DFT-HSE06 run on Ca2BN2Cl (#62), (001) face, film thickness 13.4 Å finished: IP = 3.26 eV
DFT-PBEsol run on ordered Mg0.5Cd0.5Se0.5Te0.5 (#160), (11-20) face, film thickness 11.0 Å finished: IP = 5.54 eV
DFT-HSE06 run on KLaS2 (#166), (11-20) face, film thickness 4.2 Å finished: IP = 5.42 eV
vdW-DF-cx run on Na2H6PtO6 (#147), nanosheet, 2 ML finished: IP = 4.78 eV
DFT (LDA) run on Sn2WMo2S10 (#8), nanosheet, 1 ML finished: IP = 5.89 eV
TASK run on Sr3As2 (#164), (0001) face, film thickness 6.7 Å finished: IP = 2.70 eV
r2SCAN+D3(BJ) run on In5NP3As (#8), (010) face, film thickness 8.1 Å finished: IP = 5.45 eV
DFT (LDA) run on ordered Rb0.2K0.8F (#12), (110) face, film thickness 10.8 Å finished: IP = 5.56 eV
r2SCAN+SOC run on Ba2Se3 (#2), (010) face, film thickness 4.9 Å finished: IP = 4.20 eV
HSE06+D3 run on As2SSe2 (R-3m), sheet, 1 layer finished: IP = 5.60 eV
DFT-HSE06 run on YScAu2Ge2 (#156), (11-20) face, film thickness 4.4 Å finished: IP = 4.29 eV
r2SCAN+D3(BJ) run on HfSn3S4Se4 (Cm), sheet, 2 layers finished: IP = 6.52 eV
DFT-PBEsol run on scrutinyite (PbO2), (010) face, film thickness 11.9 Å finished: IP = 7.32 eV
DFT-r2SCAN run on SrAg2GeS4 (Pmn21), (010) surface, 13.0 Å film finished: IP = 5.83 eV
PBEsol+D3(BJ) run on BaZnO2 (#62), (100) face, film thickness 14.9 Å finished: IP = 2.46 eV
rMS-RPBEl run on In2TeSe (P-3m1), sheet, 2 layers finished: IP = 5.44 eV
DFT-PBEsol run on MnNiF6 (#148), (11-20) face, film thickness 12.4 Å finished: IP = 7.98 eV
optB88-vdW run on Al2O3 (#36), (100) face, film thickness 9.7 Å finished: IP = 8.82 eV
r2SCAN+D3(BJ) run on Ba2LaRhO6 (#225), (110) face, film thickness 6.0 Å finished: IP = 3.65 eV
mTASK run on MgHgZnS3 (#44), (100) face, film thickness 7.9 Å finished: IP = 5.94 eV
r2SCAN+D3(BJ) run on SbInSeTe2 (#160), nanosheet, 1 ML (remark: doubtful) finished: IP = 4.96 eV
DFT-r2SCAN run on Cu2SnS3 (#36), (110) face, film thickness 11.4 Å finished: IP = 5.18 eV [experimental value: Cu2SnS3 (Cc): ionisation energy = 5.18 eV (powder, photoemission yield spectroscopy)]
rVV10 run on LiCdBO3 (#2), (001) face, film thickness 5.5 Å finished: IP = 6.03 eV
DFT-PBEsol run on In3SeF7, nanosheet (remark: doubtful) finished: IP = 7.54 eV
DFT (LDA) run on ordered Bi2Se0.5Te2.5 (#12), (010) face, film thickness 4.3 Å finished: IP = 5.02 eV
DFT-PBEsol run on Y2Sc4Sn3O2 (#139), (101) face, film thickness 8.5 Å finished: IP = 2.90 eV
DFT (LDA) run on ordered Cd0.75Hg0.25S0.5Se0.5 (#160), (11-20) face, film thickness 6.3 Å finished: IP = 5.79 eV
DFT-r2SCAN run on ordered Mg0.4Cd0.6Te (#160), (11-20) face, film thickness 4.6 Å finished: IP = 5.86 eV
HSE06+D3 run on ordered In0.5Ga0.5S0.5Te0.5 (#164), nanosheet, 2 ML finished: IP = 5.09 eV
DFT-PBEsol run on PbSnSSe (#11), (010) face, film thickness 6.3 Å finished: IP = 4.26 eV
DFT-HSE06 run on Sr2SnS3 (#15), (100) face, film thickness 12.6 Å finished: IP = 3.20 eV
HISS run on TlFeSe2 (C2/m), (100) surface, 10.3 Å film (remark: not the ground state; doubtful) finished: IP = 4.52 eV